Computed values

Sc6Al2PO11 (P1), far pair by HSE06 -> computed widest gap near the Fermi level 2.986 eV, computed gap between filled and empty levels 2.986 eV
kesterite Cu2ZnGeS4 (I-4), Pt substituting for Zn, 1 in 5 by HSE06 (remark: doubtful: a hybrid seldom loses a moment, so this one has probably kept a false state from its start) -> computed widest gap near the Fermi level 0.918 eV, computed gap between filled and empty levels 0.342 eV, net spin moment of the cell 0.000 μB, largest spin moment on one atom 0.000 μB [measured: undoped Cu2ZnGeS4 (I-4): band gap = 2.11 eV (10 K, optical transmission)]
wolframite-type MgMoO4, P incorporated on the Mg sublattice, 1/4 substitution by HSE06 (remark: doubtful: two programs disagree under PBEsol) -> computed widest gap near the Fermi level 1.700 eV [measured: undoped MgMoO4 (C2/m): band gap = 4.97 eV (single crystal, optical absorption edge)]
Ga3AlPAs3 (P3m1), neutral Ga vacancy (next to 3 As and 1 P), 32-atom cell by TASK (remark: doubtful: the moment doesn't fit the electron count, so bands are partly filled on this k-mesh) -> computed widest gap near the Fermi level 1.330 eV, computed gap between filled and empty levels 0.000 eV